DFT results

Ga2Se2Te in I41md, Au substituting for Ga, 1 in 16 by HSE06 → calculated largest eigenvalue gap in the neighborhood of the Fermi level 1.891 eV, calculated highest occupied to lowest unoccupied eigenvalue gap 0.512 eV
2H-barium nickelate, point defect $\mathrm{Rh_{Ni}}$, on 1 of 6 sublattice sites by PBEsol+U → calculated largest eigenvalue gap in the neighborhood of the Fermi level 0.818 eV, calculated highest occupied to lowest unoccupied eigenvalue gap 0.015 eV
beta-indium monoselenide in P6$_3$/mmc, no. 194, point defect $\mathrm{Ga_{In}}$, on 1 of 16 sublattice sites by RS-DDH → calculated largest eigenvalue gap in the neighborhood of the Fermi level 1.332 eV, calculated highest occupied to lowest unoccupied eigenvalue gap 1.332 eV; vs lab value: InSe (P63/mmc): band gap 1.34 eV (as the energy of the lowest free exciton, at 17 K, by optical absorption, on a single crystal)
Ba2HoNbO6 in Fm-3m by B3LYP → calculated largest eigenvalue gap in the neighborhood of the Fermi level 4.841 eV, calculated highest occupied to lowest unoccupied eigenvalue gap 4.841 eV, largest local spin magnetic moment μ$_{spin}$ 3.923 μB
breyite (calcium metasilicate) in P-1, no. 2 by HSE06 → calculated largest eigenvalue gap in the neighborhood of the Fermi level 6.595 eV, calculated highest occupied to lowest unoccupied eigenvalue gap 6.595 eV
6H-Ba$_3$SrTa$_2$O$_9$ by r²SCAN0 → calculated largest eigenvalue gap in the neighborhood of the Fermi level 6.933 eV, calculated highest occupied to lowest unoccupied eigenvalue gap 6.933 eV
Al$_7$P$_5$As$_2$ in R3m, no. 160 by HSE06 → calculated largest eigenvalue gap in the neighborhood of the Fermi level 1.905 eV, calculated highest occupied to lowest unoccupied eigenvalue gap 1.905 eV
CsRbAg$_2$HfSe$_4$ in P2, no. 3, point defect $\mathrm{V_{Rb}}^{×}$, supercell of 36 atoms by r2SCAN → calculated largest eigenvalue gap in the neighborhood of the Fermi level 2.238 eV, calculated highest occupied to lowest unoccupied eigenvalue gap 0.000 eV
Ba8AgAs5 in I-4, neutral Ba vacancy (site 2 of 2), 28-atom cell by MS0 → calculated largest eigenvalue gap in the neighborhood of the Fermi level 0.824 eV, calculated highest occupied to lowest unoccupied eigenvalue gap 0.824 eV
ScTaO4 in P21 by PBEsol → calculated largest eigenvalue gap in the neighborhood of the Fermi level 3.117 eV, calculated highest occupied to lowest unoccupied eigenvalue gap 3.117 eV
Ga$_2$Al$_3$P$_4$As in Imm2, no. 44, point defect $\mathrm{V_{Al}}^{×}$ (site 1 of 3), supercell of 30 atoms by PBEsol → calculated largest eigenvalue gap in the neighborhood of the Fermi level 0.992 eV, calculated highest occupied to lowest unoccupied eigenvalue gap 0.000 eV
Ga$_3$Al$_2$P$_2$As$_3$ in C2, no. 5, point defect $\mathrm{Cd_{Ga}}$ (next to 3 As and 1 P), on 1 of 9 sublattice sites by HSE06 → calculated largest eigenvalue gap in the neighborhood of the Fermi level 2.011 eV, calculated highest occupied to lowest unoccupied eigenvalue gap 0.000 eV
Cs$_2$Cd$_2$SPo$_2$ in C2/m, no. 12 by DD-RSH-CAM → calculated largest eigenvalue gap in the neighborhood of the Fermi level 2.131 eV, calculated highest occupied to lowest unoccupied eigenvalue gap 2.131 eV
GaAl$_6$As$_7$ in R3, no. 146, point defect $\mathrm{V_{As}}^{×}$ (site 2 of 3), supercell of 56 atoms by sX-LDA → calculated largest eigenvalue gap in the neighborhood of the Fermi level 1.044 eV, total spin moment m$_s$ of the cell 1 μB, largest local spin magnetic moment μ$_{spin}$ 0.242 μB
Sr$_3$Mg$_2$Cu$_2$As$_4$ in P-3m1, no. 164 by LDA → calculated largest eigenvalue gap in the neighborhood of the Fermi level 0.280 eV, calculated highest occupied to lowest unoccupied eigenvalue gap 0.280 eV
HgZnSSe in P2221, Al substituting for Hg, 1 in 8 by r2SCAN → calculated largest eigenvalue gap in the neighborhood of the Fermi level 0.704 eV, calculated highest occupied to lowest unoccupied eigenvalue gap 0.000 eV
Ba$_4$SbSe$_2$Br in I4/mmm, no. 139, point defect $\mathrm{Sb_{i}}^{×}$, supercell of 32 atoms by HSE06 → calculated largest eigenvalue gap in the neighborhood of the Fermi level 0.413 eV, calculated highest occupied to lowest unoccupied eigenvalue gap 0.000 eV
NiBi$_2$F$_8$, freestanding sheet by LDA+U → calculated largest eigenvalue gap in the neighborhood of the Fermi level 3.242 eV, calculated highest occupied to lowest unoccupied eigenvalue gap 3.242 eV
MgCd3S4 in P3m1, Cu substituting for Mg, 1 in 4 by mBEEF → calculated largest eigenvalue gap in the neighborhood of the Fermi level 1.800 eV, calculated highest occupied to lowest unoccupied eigenvalue gap 0.165 eV
SrNb$_2$V$_2$O$_{11}$ in Cm, no. 8 by HSE06 → calculated largest eigenvalue gap in the neighborhood of the Fermi level 3.739 eV, calculated highest occupied to lowest unoccupied eigenvalue gap 3.739 eV; vs lab value: band gap 2.01 eV (powder, UV-vis diffuse reflectance)
Cd$_5$Hg$_2$Se$_7$ in P1, no. 1, point defect $\mathrm{Hg_{Cd}}^{×}$ (site 3 of 5), supercell of 28 atoms by HSE06 → calculated largest eigenvalue gap in the neighborhood of the Fermi level 0.860 eV, calculated highest occupied to lowest unoccupied eigenvalue gap 0.860 eV
Pb2AlTaO6 in R-3, neutral Ta-on-Pb antisite, 40-atom cell by DSH → calculated largest eigenvalue gap in the neighborhood of the Fermi level 2.931 eV, calculated highest occupied to lowest unoccupied eigenvalue gap 0.945 eV, total spin moment m$_s$ of the cell 3 μB, largest local spin magnetic moment μ$_{spin}$ 1.075 μB
Cu2HgSiS3Te in Cm by LDA → calculated largest eigenvalue gap in the neighborhood of the Fermi level 0.243 eV, calculated highest occupied to lowest unoccupied eigenvalue gap 0.243 eV
MoBiF6 in R-3 by LDA → calculated largest eigenvalue gap in the neighborhood of the Fermi level 1.125 eV, calculated highest occupied to lowest unoccupied eigenvalue gap 1.125 eV
PbCO$_2$Cl in C2/m, no. 12, point defect $\mathrm{I_{Cl}}$, on 1 of 8 sublattice sites by GW (G0W0 from HSE06) → calculated largest eigenvalue gap in the neighborhood of the Fermi level 5.324 eV, calculated highest occupied to lowest unoccupied eigenvalue gap 5.324 eV
Sn2Pt2S5Se3 in Pm, neutral Se vacancy (site 2 of 3), 24-atom cell by evGW0@r²SCAN → calculated largest eigenvalue gap in the neighborhood of the Fermi level 0.806 eV, calculated highest occupied to lowest unoccupied eigenvalue gap 0.806 eV
MgZn$_5$SeTe$_5$ in P1, no. 1 by PBEsol+D3 → calculated largest eigenvalue gap in the neighborhood of the Fermi level 1.101 eV, calculated highest occupied to lowest unoccupied eigenvalue gap 1.101 eV
Cs2Cu3HfF12 in R-3m, neutral F interstitial, 36-atom cell by PBEsol (remark: not the ground state) → calculated largest eigenvalue gap in the neighborhood of the Fermi level 2.833 eV, calculated highest occupied to lowest unoccupied eigenvalue gap 0.000 eV
Rb$_2$PdHg$_2$Cl$_8$ in C2/m, no. 12 by r2SCAN → calculated largest eigenvalue gap in the neighborhood of the Fermi level 2.020 eV, calculated highest occupied to lowest unoccupied eigenvalue gap 2.020 eV
magnesium hexafluorotitanate (MgTiF$_6$) in Fm-3m, no. 225, point defect $\mathrm{Zn_{Mg}}$, on 1 of 4 sublattice sites by r2SCAN → calculated largest eigenvalue gap in the neighborhood of the Fermi level 4.618 eV, calculated highest occupied to lowest unoccupied eigenvalue gap 4.618 eV
scheelite-type YVO4 in I41/a by HSE06 → calculated largest eigenvalue gap in the neighborhood of the Fermi level 4.396 eV, calculated highest occupied to lowest unoccupied eigenvalue gap 4.396 eV; vs lab value: YVO4 (I41/amd): band gap 3.7 eV (phosphor host, Eu activated)
bismuth germanate (Bi$_4$Ge$_3$O$_{12}$) in I-43d, no. 220, point defect $\mathrm{As_{Bi}}$, on 1 of 8 sublattice sites by PBEsol → calculated largest eigenvalue gap in the neighborhood of the Fermi level 3.514 eV, calculated highest occupied to lowest unoccupied eigenvalue gap 3.514 eV; vs lab value: undoped Bi4Ge3O12 (eulytite, I-43d): band gap 4.1 eV (298 K, approximate)